DFT results

According to PBE+D3(BJ), a freestanding sheet of GaCBr (bilayer, one layer rotated by 180°, Br directly above Ga) has an a-axis lattice constant of 3.410 Å, an average nearest-neighbor distance of 2.073 Å, a z_max − z_min of the atomic positions of 17.12 Å and an interlayer separation d (center to center) of 10.19 Å. At the DFT-PBE level, orthorhombic AuNa2As in Cmcm shows an a-axis lattice constant of 8.919 Å, a unit cell dimension b of 7.101 Å, a c-axis lattice parameter of 5.862 Å, a density of 5.687 g cm⁻³, an average nearest-neighbor distance of 2.769 Å and a mean separation ⟨d⟩ between sodium and its 15 closest neighbors of 3.407 Å. When it is measured, a = 8.871 Å (on the paper's own axes). According to PBE+D3(BJ), a freestanding sheet of In2Te3 (bilayer, parallel stacking, Te over Te) has an a-axis lattice constant of 4.211 Å, an average nearest-neighbor distance of 2.932 Å, a z_max − z_min of the atomic positions of 17.82 Å and an interlayer separation d (center to center) of 10.77 Å. At the PBE+D3(BJ) level, a freestanding sheet of InSbSe2Te (two monolayers in the same orientation, tellurium above indium) shows an a-axis lattice constant of 4.058 Å, an average nearest-neighbor distance of 2.844 Å, a z_max − z_min of the atomic positions of 16.39 Å and an interlayer separation d (center to center) of 9.668 Å. According to DFT (r2SCAN), monoclinic TiTa2CN2 in Pm has an a-axis lattice constant of 5.082 Å, a unit cell dimension b of 2.904 Å, a c-axis lattice parameter of 5.250 Å, a density of 11.01 g cm⁻³, an average nearest-neighbor distance of 2.086 Å and a conventional unit cell angle β of 118.9 degrees. At the PBE+D3(BJ) level, a freestanding sheet of GaInSe2 shows an a-axis lattice constant of 3.897 Å, an average nearest-neighbor distance of 2.575 Å and a z_max − z_min of the atomic positions of 5.128 Å. According to r²SCAN+D3(BJ), a freestanding sheet of SnSSe (two monolayers in the same orientation, selenium above tin) has an a-axis lattice constant of 3.740 Å, an average nearest-neighbor distance of 2.626 Å, a z_max − z_min of the atomic positions of 9.243 Å and an interlayer separation d (center to center) of 6.205 Å. According to PBE+D3(BJ), a freestanding sheet of YCl (two monolayers in the same orientation, chlorine above yttrium) has an a-axis lattice constant of 3.676 Å, an average nearest-neighbor distance of 2.759 Å, a z_max − z_min of the atomic positions of 15.72 Å and an interlayer separation d (center to center) of 9.360 Å. According to DFT-PBEsol, orthorhombic GaInAs2 in Pmc2_1 has an a-axis lattice constant of 4.131 Å, a unit cell dimension b of 7.188 Å, a c-axis lattice parameter of 6.821 Å, a density of 5.483 g cm⁻³, an average nearest-neighbor distance of 2.496 Å and a mean separation ⟨d⟩ between gallium and its 4 closest neighbors of 2.467 Å. According to DFT-PBEsol, 1T-NiTe2 in P-3m1 has an a-axis lattice constant of 3.828 Å, a c-axis lattice parameter of 5.143 Å, a density of 7.988 g cm⁻³, an average nearest-neighbor distance of 2.563 Å and a mean separation ⟨d⟩ between nickel and its 6 closest neighbors of 2.563 Å. Experimentally, it has a = 3.861, c = 5.297 Å (CdI2 type) and a density of 7.575 g/cm³ (melonite, X-ray density). At the PBE+D3(BJ) level, a sheet of InS shows an a-axis lattice constant of 3.867 Å, an average nearest-neighbor distance of 2.533 Å and a z_max − z_min of the atomic positions of 5.190 Å. According to DFT-PBEsol, cubic PbCdCs2Br6 in Fm-3m has an a-axis lattice constant of 11.34 Å, a density of 4.847 g cm⁻³, an average nearest-neighbor distance of 3.011 Å and a mean separation ⟨d⟩ between bromine and its 2 closest neighbors of 2.836 Å.